{"formula": "ErGaS3", "sg": "Ama2", "xc": "optB86b-vdW", "volume [Å³/atom]": 25}
{"formula": "LaBiS", "sg": "P4/nmm", "xc": "r²SCAN+rVV10", "volume [Å³/atom]": 28}
{"formula": "CuInHfS3", "sg": "Cmcm", "xc": "r²SCAN+rVV10", "volume [Å³/atom]": 20}
{"formula": "CaSiN2", "sg": "P212121, #19", "measured": "CaSiN2 (Pbca): volume = 12.11 Å³/atom (150 K, diffraction)", "xc": "HSEsol", "volume [Å³/atom]": 12}